[r2SCAN meta-GGA] 3C-SiC (space group F-43m), Ga substituting for Si, 1 in 16: calculated largest energy gap near the Fermi level = 1.749 eV, calculated energy gap between occupied and unoccupied states = 0.000 eV [experiment: undoped SiC (3C, F-43m): band gap = 2.2 eV (bulk)]
[HSE06@PBE] andalusite (Al2SiO5): calculated largest energy gap near the Fermi level = 6.861 eV, calculated energy gap between occupied and unoccupied states = 6.861 eV [experiment: band gap = 9.2 eV (andalusite, 300 K, normal-incidence specular reflectance)]
[DFT (PBEsol)] cuprite Cu2O, neutral vacancy on the Cu sublattice (V(Cu)), 24-atom simulation cell: calculated largest energy gap near the Fermi level = 0.642 eV, calculated energy gap between occupied and unoccupied states = 0.000 eV [experiment: undoped Cu2O (Pn-3m): band gap = 2.17 eV]
[DFT (PBEsol)] anatase-type ZrO2 (space group I41/amd): calculated largest energy gap near the Fermi level = 3.890 eV, calculated energy gap between occupied and unoccupied states = 3.890 eV [experiment: ZrO2 (phase not stated): band gap = 5.8 eV (indirect)]
[PBE+D3(BJ)] Hg2Cd2Cl3I5 (space group Pmm2), Au incorporated on the Hg sublattice (Au(Hg)) (next to 4 I), 1 out of 4: calculated largest energy gap near the Fermi level = 0.939 eV, calculated energy gap between occupied and unoccupied states = 0.000 eV
[HSE06 hybrid DFT] ZnCdSSe (space group Pmm2), +0.75% (100) epitaxial strain, {100} in tetragonal indexing: calculated largest energy gap near the Fermi level = 1.973 eV, calculated energy gap between occupied and unoccupied states = 1.973 eV [experiment: Cd0.5Zn0.5S0.5Se0.5 (wurtzite, P63mc): band gap = 2.43 eV (film, 300 K, optical transmission)]
[HSE06@PBE] β-Ge3N4 (space group P63/m), Si substituting for Ge, 1 in 12 (remark: doubtful): calculated largest energy gap near the Fermi level = 3.844 eV
[HSE06 hybrid DFT] MoSeS (space group P-3m1): calculated largest energy gap near the Fermi level = 1.171 eV, calculated energy gap between occupied and unoccupied states = 1.171 eV [experiment: MoSeS (P3m1): band gap = 1.96 eV (film, 1 layer, 13 K, scanning tunnelling spectroscopy)]
[DFT (PBEsol)] Cd4SSe3 (space group R3m): calculated largest energy gap near the Fermi level = 0.510 eV, calculated energy gap between occupied and unoccupied states = 0.510 eV
[DFT (PBE)] VInC2 (space group P3m1), neutral Li interstitial (Li(i)), 36-atom simulation cell (remark: doubtful: the moment doesn't fit the electron count, so bands are partly filled on this k-mesh): calculated largest energy gap near the Fermi level = 0.434 eV, calculated energy gap between occupied and unoccupied states = 0.000 eV
[HSE06@PBE] AuYO2 (space group P63/mmc), neutral vacancy on the O sublattice (V(O)), (0001)-oriented, in-plane biaxial strain of -1.5%, supercell size 32 atoms: calculated largest energy gap near the Fermi level = 3.338 eV, calculated energy gap between occupied and unoccupied states = 3.338 eV
[mBJ] ZnCdS2 (space group Pm): calculated largest energy gap near the Fermi level = 2.835 eV, calculated energy gap between occupied and unoccupied states = 2.835 eV
[DFT-LDA] ZrSSe (space group C2/m), neutral Zr interstitial, 36-atom cell: calculated largest energy gap near the Fermi level = 0.244 eV, calculated energy gap between occupied and unoccupied states = 0.000 eV [experiment: undoped ZrSSe (alloy, P-3m1): band gap = 1.32 eV (optical absorption)]
[HSE06 hybrid DFT] BN (space group I-4m2), neutral N vacancy, under -2% of biaxial strain in the (001) plane, 32-atom cell: calculated largest energy gap near the Fermi level = 2.770 eV, calculated energy gap between occupied and unoccupied states = 1.236 eV, net μ_spin per cell = 1 μB, maximum spin magnetic moment on a single atom = 0.119 μB [experiment: undoped BN (phase not stated): band gap = 6.4 eV (300 K, indirect)]
[HSE06 hybrid DFT] C, substitutional As impurity (As(C)) in a sheet, 1 out of 32 (remark: doubtful): calculated largest energy gap near the Fermi level = 0.950 eV, net μ_spin per cell = 1 μB
[HSE03] Sn3Ge2SiN8 (space group C2/m): calculated largest energy gap near the Fermi level = 2.087 eV, calculated energy gap between occupied and unoccupied states = 2.087 eV
[DFT (PBEsol)] rhombohedral perovskite GaLaO3, neutral La-on-Ga antisite defect (La(Ga)), 30-atom simulation cell: calculated largest energy gap near the Fermi level = 3.730 eV, calculated energy gap between occupied and unoccupied states = 3.730 eV [experiment: undoped GaLaO3 (Pnma): band gap = 4.4 eV]
[PW91] SnHfO4 (space group Cmmm), +1.6% (100) epitaxial strain, {110} in tetragonal indexing: calculated largest energy gap near the Fermi level = 1.997 eV, calculated energy gap between occupied and unoccupied states = 1.997 eV
[PBEsol0] GeBi4Te7 (space group P-3m1), neutral vacancy on the Te sublattice (V(Te)) (site 4 of 4), 36-atom simulation cell: calculated largest energy gap near the Fermi level = 1.340 eV, calculated energy gap between occupied and unoccupied states = 1.340 eV [experiment: undoped GeBi4Te7 (P-3m1): band gap = 0.21 eV (powder, temperature dependence of resistivity in the intrinsic region)]
[DFT (PBEsol)] InSc2YN4 (space group I-4m2), Sn incorporated on the In sublattice (Sn(In)), -0.75% (001) epitaxial strain, dopant fraction 1/5: calculated largest energy gap near the Fermi level = 0.715 eV, calculated energy gap between occupied and unoccupied states = 0.000 eV
[HSE06 hybrid DFT] Zn2SSe (space group Cm), neutral vacancy on the Zn sublattice (V(Zn)) (site 1 of 6), 36-atom simulation cell: calculated largest energy gap near the Fermi level = 2.302 eV, calculated energy gap between occupied and unoccupied states = 0.121 eV, net μ_spin per cell = 2 μB, maximum spin magnetic moment on a single atom = 0.286 μB
[SCAN] B3P2As (space group Imm2): calculated largest energy gap near the Fermi level = 1.401 eV, calculated energy gap between occupied and unoccupied states = 1.401 eV
[r²SCAN+rVV10] ZrHf2Se6 (space group C2/m), neutral Zr-on-Hf antisite defect (Zr(Hf)), 27-atom simulation cell: calculated largest energy gap near the Fermi level = 0.687 eV, calculated energy gap between occupied and unoccupied states = 0.687 eV
[DFT-LDA] GaAl3P4 (space group P1): calculated largest energy gap near the Fermi level = 1.468 eV, calculated energy gap between occupied and unoccupied states = 1.468 eV